crystal & symmetry & system & method & remark & result & expt. \\
\hline
Sc3SbTe2 & Immm & - & DFT (r2SCAN) & without LO-TO splitting & ω$_{max}$(Γ) 221 cm^-1 & - \\
Hf$_{2}$SnSe$_{6}$ & R$\bar{3}$ & - & rVV10 & - & atomic volume 26.5 Å³ per atom & - \\
ordered Cs$_{0.5}$K$_{0.5}$AgTe & P$\bar{3}$m1 & - & MS-PBEl & - & directionally averaged hole effective mass (harmonic mean) 0.142 m_e & - \\
Bi4SOSe2Cl4 & Cm & uniaxial strain ε = +4.5% along [001] & DD-RSH-CAM & - & computed band gap 2.43 eV & - \\
CrCu$_{3}$ & Pm$\bar{3}$m & - & DFT-PBEsol & - & magnetic moment per atom 0.00 μB per atom & - \\
ordered Ba$_{0.5}$Sr$_{0.5}$SnSe$_{2}$ & P2/m & - & hybrid DFT (HSE06) & doubtful: it includes the strain energy of another functional's geometry & formation enthalpy -1.28 eV/atom & - \\
ordered Sn$_{0.2}$Si$_{0.3}$Ge$_{0.5}$ & R3m & - & PET-OMAD-S (machine-learned potential) & - & minimum optical phonon frequency ω$_{min}$ at the Γ point (imaginary modes negative) 32.24 cm^-1 & - \\
Nb$_{5}$Mo & Cmmm & - & PET-OMat-S (machine-learned potential) & - & minimum optical phonon frequency ω$_{min}$ at the Γ point (imaginary modes negative) 110.9 cm^-1 & - \\
Au2InGaSe2Te2 & C2 & - & hybrid DFT (HSE06) & - & computed band gap 0.56 eV & - \\
CaMgTi$_{4}$O$_{8}$ & Amm2 & - & hybrid DFT (HSE06) & - & G$_{VRH}$ 83.20 GPa; Hill-averaged Young's modulus 219.3 GPa; highest zone-center phonon frequency of the computed cell 694.2 cm^-1; Poisson's ratio (Hill) 0.318; longitudinal acoustic velocity (polycrystalline average) 8.367 km/s; v$_{t}$ (polycrystal) 4.323 km/s & - \\
SrCu2O2 & I41/amd & -0.8% uniaxial strain along [110] & DFT-PBEsol & without LO-TO splitting & ω$_{max}$(Γ) 610 cm^-1 & - \\
MnAs2 & Pnnm & - & hybrid DFT (HSE06) & doubtful & atomic volume 19.8 Å³ per atom & - \\
MnCu$_{4}$In & F$\bar{4}$3m & ε_[110] = +3%, uniaxial & SCAN+rVV10 & - & DOS near E$_{F}$ (about ±0.2 eV) 0.311 states/eV per atom; DOS spin polarization near E$_{F}$ 25.45 %; largest atomic spin magnetic moment 4.169 μ_B & unstrained MnCu4In (P63mc): ordered moment 4.5 μB (for Mn, at 22 K, by neutron diffraction) \\
LiInTe2 & P-3m1 & at 6 GPa & MACE-MPA-0 (machine-learned potential) & - & minimum optical phonon frequency ω$_{min}$ at the Γ point (imaginary modes negative) 93.70 cm^-1 & - \\
ordered LiGaS$_{1.5}$Se$_{0.5}$ & C2 & +2.25% [001]/[010] shear strain & DFT-PBEsol & - & E$_{strained}$ − E$_{unstrained}$ 0.725 meV/atom; shear component of the stress tensor 0.505 GPa & - \\
LiHfIrGe & F$\bar{4}$3m & - & hybrid DFT (HSE06) & - & computed smallest valence-to-conduction band gap at the same k-point 2.364 eV & - \\
InGaAl2SbAs3 & Cm & - & DFT-PBEsol & - & crystal density 5.914 g/cm³; ⟨d$_{NN}$⟩ 2.660 angstrom; unit-cell edge length a 13.21 angstrom; b lattice parameter 3.785 angstrom; c-axis lattice parameter 6.697 angstrom; angle between the a and c axes of the conventional cell 101.2 ° & - \\
Ti$_{2}$Se & P6$_{3}$/mmc & in the Ti$_{2}$S lattice & HISS & - & minimum optical phonon frequency ω$_{min}$ at the Γ point (imaginary modes negative) 120.1 cm^-1 & - \\
RbHgScF$_{6}$ & P312 & - & DFT (LDA) & - & atomic volume 17.9 Å³ per atom & - \\
TiTaRe$_{2}$ & Pmmm & - & hybrid DFT (HSE06) & - & formation enthalpy -0.36 eV/atom & - \\
Sr$_{4}$CdO$_{5}$ & I4/mmm & - & PBEsol+D3(BJ) & - & formation enthalpy -2.81 eV/atom & - \\
ordered SnS$_{0.2}$Se$_{0.6}$Te$_{0.2}$ & I4mm & - & DFT (r2SCAN) & - & atomic volume 28.4 Å³ per atom & - \\
Ti$_{4}$Mg$_{3}$ & P6/mmm & - & PET-MAD-S 1.6 (machine-learned potential) & - & minimum optical phonon frequency ω$_{min}$ at the Γ point (imaginary modes negative) 66.78 cm^-1 & - \\
CrAlF$_{6}$ & R$\bar{3}$ & - & mBJ & - & largest atomic spin magnetic moment 2.754 μ_B & - \\
CuAg2Pd & I4/mmm & - & hybrid DFT (HSE06) & - & computed band gap 0.00 eV & - \\
Sr$_{4}$N$_{2}$HCl & R$\bar{3}$m & - & DFT-PBEsol & - & G$_{VRH}$ 31.65 GPa; Hill-averaged Young's modulus 77.88 GPa; elastic stiffness coefficient c$_{11}$ 104.0 GPa; elastic stiffness coefficient c$_{12}$ 29.60 GPa; elastic stiffness coefficient c$_{13}$ 24.34 GPa & - \\
La$_{3}$In$_{2}$Si & P$\bar{3}$m1 & - & DFT-PBEsol & - & DOS near E$_{F}$ (about ±0.2 eV) 0.507 states/eV per atom; G$_{VRH}$ 19.86 GPa; Hill-averaged Young's modulus 53.49 GPa; elastic stiffness coefficient c$_{11}$ 96.23 GPa; elastic stiffness coefficient c$_{12}$ 52.14 GPa; elastic stiffness coefficient c$_{13}$ 30.66 GPa & - \\
PbInFeF$_{6}$ & P3m1 & - & hybrid DFT (HSE06) & - & magnetic moment per atom 0.56 μB per atom & - \\
MgPb$_{2}$S$_{2}$Se & I4/mmm & pressurized to 2 GPa & hybrid DFT (HSE06) & - & computed smallest valence-to-conduction band gap at the same k-point 1.606 eV & - \\
Pt3ZnGa2 & P4/mmm & - & DFT-PBEsol & - & isotropically averaged Drude plasma energy 7.399 eV; intraband plasma frequency ω$_{p}$ (E ∥ ab) 8.366 eV; intraband plasma energy for polarisation parallel to the c axis 4.925 eV; (ρλ)_avg over directions 9.148 10⁻¹⁶ Ω m²; ρλ figure of merit for basal-plane transport 7.186 10⁻¹⁶ Ω m²; product of resistivity and electron mean free path along the c direction 20.15 10⁻¹⁶ Ω m² & - \\
MoNbAl$_{6}$ & Cmmm & - & DFT (r2SCAN) & - & atomic volume 15.3 Å³ per atom & - \\
Al$_{4}$GeO$_{8}$ & C2/m & uniaxially strained by +2% along [100], zero transverse strain & DFT (r2SCAN) & - & minimum optical phonon frequency ω$_{min}$ at the Γ point (imaginary modes negative) 171.7 cm^-1; average ε$_{∞}$ 3.031; isotropically averaged refractive index n(λ → ∞) 1.741 & - \\